Computed values

Ag₃Mg₂ (P4₂/m) was studied in r2SCAN, where its formation energy per atom equals -0.1 eV/atom. K2Be5C3N8 (P1) was studied in r2SCAN+rVV10, where its formation energy per atom equals -0.8 eV/atom. Within optB86b-vdW, indium triiodide (C2/m) is found to have a computed electronic band gap of 1.8 eV. Experimentally, InI3 (P21/c) has a band gap of 2.71 eV (powder, diffuse reflectance). Be₂Pt₃Y₂ (Pbam) was studied in r2SCAN, where its density ρ equals 11.15 g/cm³, its energy above the lowest-energy combination of other phases equals 61 meV/atom, its E_coh equals 5.72 eV/atom and its density of states at the Fermi level equals 0.64 per eV per atom. Within r2SCAN, Ti3Co3BP2 (P-62m) is found to have a largest local moment of 1.00 μ_B, a spontaneous magnetization of 0.00 T, an abs(P(EF)) of 0.0 % and a magnetic energy difference ΔE = E_other − EFM (lowest-energy other order) of -54 meV per magnetic atom. Ta₅Ge₃ (I4/mcm) was studied in r2SCAN, where its magnetic moment per atom equals 0.0 μB/atom. cesium tribromogermanate (R3m) was studied in vdW-DF-cx, where its formation energy per atom equals -1.0 eV/atom. Al₃Ni₅Si₂ (P4/mmm) was studied in PBE, where its compression modulus equals 169 GPa. Pb₅Te₄Se (I4/mmm) was studied in r2SCAN+rVV10, where its atomic volume equals 33 Å³ per atom. Within r2SCAN linear response, CoMnSe2 (P-4m2) (transition: Néel) is found to have a Weiss constant θ from linear-response Jij of -780 K. ZrTi2Nb (Fm-3m) was studied in PBE, where its density ρ equals 6.24 g/cm³, its E_coh equals 5.83 eV/atom and its density of states at the Fermi level equals 2.10 per eV per atom. Within r2SCAN, potassium iodate (R3) is found to have a density ρ of 4.00 g/cm³, an energy above the lowest-energy combination of other phases of -95 meV/atom and an E_coh of 3.12 eV/atom. In the lab, KIO3 (monoclinic) shows a density of 3.89 g/cm³ (298 K). InCa₂RbBr₆ (Amm2) was studied in HSE06 with spin-orbit coupling, where its computed electronic band gap equals 4.2 eV. Within r2SCAN, Li5Ga2 (R-3m) is found to have a formation energy per atom of -0.3 eV/atom. Ni3Be (P4/mmm) was studied in r2SCAN, where its compression modulus equals 208 GPa. BeRbSb (C2/m) was studied in r2SCAN+rVV10, where its magnetic moment per atom equals 0.0 μB/atom. Within HSE06, UNbO₆H₂ (Cm) is found to have a computed minimum direct energy gap of 3.52 eV. BiAcRa₂O₆ (Fm-3m) was studied in r2SCANh, where its atomic volume equals 18 Å³ per atom. Pd₂CeAs₂ (I4/mmm) was studied in r2SCAN, where its magnetic moment per atom equals 0.0 μB/atom. In the lab, it shows a saturation moment per atom of 0.4 μB (tetragonal ThCr2Si2-type, single crystal, in a saturating field, 2 K, isothermal magnetisation). FeLi₂N (P6/mmm) was studied in r2SCAN, where its atomic volume equals 11 Å³ per atom. Within r2SCAN+rVV10, Mn₃Bi₂Se₆ (C222) is found to have a computed minimum direct energy gap of 0.49 eV. Cd₂Mn₂KAs₃ (R3m) was studied in r2SCAN+rVV10, where its largest local moment equals 4.16 μ_B, its spontaneous magnetization equals 0.00 T and its magnetic energy difference ΔE = E_other − EFM (lowest-energy other order) equals -272 meV per magnetic atom. Pd₂SbSe₃ (P2₁) was studied in r2SCAN, where its density ρ equals 7.51 g/cm³, its energy above the lowest-energy combination of other phases equals 39 meV/atom, its E_coh equals 3.40 eV/atom and its density of states at the Fermi level equals 0.51 per eV per atom. Within PBEsol+DMFT at 600 K, paramagnetic, SrCuO2 (Cmcm) (double counting: following, kelvin: 600) is found to have a largest persistent on-site moment along one axis in the paramagnetic DMFT solution of 0.8 μ_B and a maximum instantaneous local moment along a single axis (DMFT) of 0.93 μ_B. Within r2SCAN, NaLiN₆ (C2/m) is found to have a compression modulus of 32 GPa. Within r2SCAN+U, CoTlCl₄ (P1) (remark: the magnetic order is undecided) is found to have a magnetic moment per atom of 0.5 μB/atom. Within r2SCAN, AlGaMn₄Mo₂ (R-3m) is found to have a formation energy per atom of -0.1 eV/atom. PaScBa₂O₆ (P4/mmm) was studied in r2SCAN, where its formation energy per atom equals -3.6 eV/atom. Within r2SCAN+D4, N₂S₃As₂F₁₂ (P1) is found to have an atomic volume of 16 Å³ per atom. PbCuO2Br (P21/m) was studied in r2SCANh, where its density ρ equals 6.27 g/cm³ and its energy above the lowest-energy combination of other phases equals 156 meV/atom. Within r2SCAN+rVV10, boron trihydride (P6₃/m) is found to have a lattice energy of 19.3 kJ/mol. Nb₂Cs₅S₄Br₉ (Immm) was studied in PBE, where its magnetic moment per atom equals 0.0 μB/atom.